First-principles data

* Hf2TlC MAX phase, [0001] axis strained uniaxially by +1.5%: DFT (r2SCAN) average volume per atom 18 Å³/atom
* MgPbSn2Te4 (Cmmm): DFT (r2SCAN) D_calc 6.468 g cm⁻³, average distance from each atom to its closest neighbor 3.096 Å
* CaV2O2F8 (C2/m), at 1 GPa: mBEEF theoretical VBM–CBM gap 3.4 eV
* SrAg2SeTe (P3m1), (10-10) in-plane biaxial strain of +3%: DFT (r2SCAN) theoretical VBM–CBM gap 0.6 eV
* CoAu2Ni3Si6 (P4mm): DFT (r2SCAN) D_calc 8.466 g cm⁻³, average distance from each atom to its closest neighbor 2.444 Å, length of lattice vector a 3.037 Å, unit cell dimension c 16.96 Å
* HgPt5Pd2 (I4/mmm): r2SCAN+SOC (remark: doubtful: it includes the strain energy of another functional's geometry) E_form 0.0 eV/atom
* AgCNS (C2/c), +3% uniaxial strain along [100]: hybrid DFT (HSE06) theoretical VBM–CBM gap 3.5 eV [measured: AgCNS (C2/c): band gap 3.4 eV (powder, nanostructure, diffuse reflectance)]
* C15 ScAl2: rSCAN (remark: doubtful) DOS near E_F (about ±0.2 eV) 0.579 states/eV per atom
* LiYbAg2Sb2 (P-3m1), (0001) in-plane biaxial strain of +3%: DFT (r2SCAN) out-of-plane strain ε_⊥ for the (0001) orientation -2.487 %
* zinc sulfide (ZnS) (P3m1): GLLB-SC theoretical direct band gap 3.668 eV [measured: ZnS (zincblende, F-43m): band gap 3.7 eV (300 K)]
* K2SnF6 (Fm-3m): PET-MAD-S 1.6 (machine-learned potential) average volume per atom 16 Å³/atom
* 21H-silicon carbide, (0001) in-plane biaxial strain of -2%: r2SCAN+D3(BJ) electron effective mass m* 0.50 m_0 [measured: unstrained SiC (α, wurtzite, P63mc): electron mass 0.6 m_e]